Task: estimate the MACE-MPA-0 (machine-learned potential) result for Ta2NiAl3 (R-3m).
Answer: elastic constant C44 108.5 GPa, Poisson's ratio νH in the Hill approximation 0.250, longitudinal wave velocity of the polycrystalline aggregate 6.012 km/s, S-wave velocity of the polycrystalline material 3.473 km/s and Debye characteristic temperature from elastic data 467.6 K

Task: estimate the r²SCAN+D3(BJ) result for PtTe (R-3m) (biaxially strained by +0.8% in the (0001) plane).
Answer: cell length a 3.987 Å, c-axis lattice parameter 20.00 Å, crystal density 11.68 g/cc, average nearest-neighbor distance ⟨dNN⟩ 2.605 Å, shortest bond length from Pt to its first coordination sphere 2.605 Å and first-shell Pt bond distance (max.) 2.731 Å
In the lab, unstrained PtTe (ZrCl type, R-3m) shows a = 3.963, c = 19.983 Å (monoclinic structure described in idealised rhombohedral symmetry, hexagonal axes).

Q: What does r2SCAN meta-GGA give for Ag₃TaSSe₃ (R3m) (biaxially strained by -0.75% in the (0001) plane)?
A: The lowest q = 0 optical phonon frequency ν_opt (minus sign if imaginary) is 35.25 1/cm, the orientationally averaged electronic relative permittivity εr,∞ is 4.892 and the n_avg (long-wavelength limit, mean over directions) is 2.212.

Task: estimate the r²SCAN+rVV10 result for β-cristobalite SiO₂ (I-42d) (uniaxially strained by +2% along [110], zero transverse strain).
Answer: computed direct band gap 6.468 eV
Experimentally, unstrained SiO2 (P42/mnm) has an optical gap of 8.75 eV (single crystal, 290 K, optical absorption threshold).